Simulation summary

beta-FeSi2 by AM05 => lattice parameter along the a axis 9.756 Å, lattice constant b 7.702 Å, lattice parameter c 7.733 Å [expt.: a = 9.877, b = 7.8, c = 7.832 Å (300 K, neutron powder diffraction, on the paper's own axes)]
SrSeO4 (space group P21/c) by r2SCAN => cohesive energy per atom 4.45 eV per atom
β-PbF2 by revPBE+D3 => lattice parameter along the a axis 6.000 Å [expt.: a = 5.942 Å (CaF2 type, powder, 310 K, X-ray diffraction)]
rhombohedral BiI3 (space group No. 148), cell and ions relaxed in r2SCAN+rVV10 by G0W0@PBE => calculated minimum vertical gap between the valence and conduction bands 3.40 eV [expt.: smallest direct gap = 1.96 eV (single crystal, spectroscopic ellipsometry)]
CdI2-type GeI2 (space group P-3m1) by LAK => average volume per atom 38.9 A^3/atom [expt.: GeI2 (P-6m2): volume = 32.94 Å³/atom (diffraction)]
rock-salt CaS (space group No. 225) by revPBE+D3 => average volume per atom 22.1 A^3/atom [expt.: volume = 23.03 Å³/atom (diffraction)]
CaB4O7 (space group P21/c) by revPBE => average volume per atom 10.7 A^3/atom
NbPt3 (space group No. 11) by optB86b-vdW => ΔE_f -0.69 eV per atom
Li2GeO3 (space group No. 36) by revPBE => highest zone-centre mode frequency (LO/TO splitting included) 839 cm⁻¹
Ta3N5 (space group No. 63) by rVV10 => ΔE_f -1.12 eV per atom [expt.: formation enthalpy = -1.101 eV/atom (powder, high-temperature oxide melt drop solution calorimetry)]
MgCr2O4 (space group Fd-3m) by revPBE => calculated band gap 1.81 eV [expt.: MgCr2O4 (Fd-3m): band gap = 3.1 eV (nanostructure)]
CrF3 (space group No. 167) by PBE0 => average volume per atom 12.4 A^3/atom
NaSb (space group No. 14) by HSE06 => lattice parameter along the a axis 6.803 Å, lattice constant b 6.353 Å, lattice parameter c 12.476 Å, beta 117.54 degrees [expt.: a = 6.8, b = 6.34, c = 12.48 Å (experimental cell quoted from Crystal Structures 1, on the paper's own axes)]
fluorite-type AuIn2 by LDA => isotropic shear modulus 22.6 GPa, isotropic Young's modulus 61.8 GPa, aggregate Poisson's ratio 0.366, elastic tensor component C11 102 GPa, elastic tensor component C12 64.3 GPa, elastic tensor component C13 64.3 GPa
Th3P4-type Nd3Te4 by rev-vdW-DF2 => ΔE_f -1.47 eV per atom
antifluorite Be2C by MS2 => average volume per atom 6.7 A^3/atom [expt.: volume = 6.77 Å³/atom (diffraction)]
BeAl2O4 (space group Pnma) by rev-vdW-DF2 => elastic tensor component C33 497 GPa, elastic tensor component C44 139 GPa, elastic tensor component C66 138 GPa
CuSO4·5H2O (space group P-1) by PBE+D3 => lattice parameter along the a axis 5.964 Å, lattice constant b 6.004 Å, lattice parameter c 10.866 Å, interaxial angle alpha 77.79 degrees, beta 82.43 degrees, interaxial angle gamma 73.32 degrees [expt.: a = 5.968, b = 6.096, c = 10.637 Å (single crystal, 100 K, single-crystal X-ray diffraction, on the paper's own axes)]
K2B4O7 (space group No. 2) by r2SCANh => calculated minimum vertical gap between the valence and conduction bands 6.43 eV
calcite-type VBO3 by revPBE => lattice parameter along the a axis 4.662 Å, lattice parameter c 14.824 Å [expt.: a = 4.573, c = 14.32 Å (diffraction)]
ferroelectric NaNO2 by BLYP (remark: the highest polar mode's) => long-wavelength transverse optical (TO) phonon frequency 1282 cm⁻¹
cubic Hf3N4 by HSEsol => lattice parameter along the a axis 6.641 Å [expt.: a = 6.702 Å (powder)]
SrMgF4 (space group P21) by r2SCAN+D3 => calculated band gap 7.77 eV
argyrodite-type Ag7AsS6 by BLYP (remark: it relaxed far from the starting structure) => calculated band gap 0.80 eV
Rb2CO3 (space group P21/c) by optB86b-vdW => average volume per atom 17.5 A^3/atom [expt.: volume = 17.97 Å³/atom (diffraction)]
Ni3S2 (space group No. 155) by vdW-DF2 => longitudinal sound velocity 5.24 km/s, shear-wave speed 2.75 km/s, Debye temperature θ_D 370 K
Sr2Nb2O7 (space group No. 36) by r2SCAN => cohesive energy per atom 6.50 eV per atom
orthorhombic InVO4 by BEEF-vdW => elastic tensor component C33 130 GPa, elastic tensor component C44 43.7 GPa, elastic tensor component C66 34.5 GPa
L21 Ru2MnSi by rVV10 (remark: in its own antiferromagnetic order) => magnetic moment 0.00 Bohr magnetons per atom
alpha-CsCl, cell and ions relaxed in r2SCAN+rVV10 by PBEsol (remark: on the structure from r²SCAN+rVV10, of the electrons alone, at long wavelengths) => refractive index n 1.72, birefringence δ 0.000 [expt.: refractive index = 1.6418 (cubic, at 589 nm, 298 K)]
hexagonal MgB2 by HSEsol => lattice parameter along the a axis 3.063 Å, lattice parameter c 3.475 Å [expt.: a = 3.086, c = 3.521 Å (hexagonal, P6/mmm, powder, 300 K, diffraction)]
alpha-BeCl2 (space group Ibam) by AM05 (remark: it relaxed far from the starting structure) => calculated minimum vertical gap between the valence and conduction bands 6.51 eV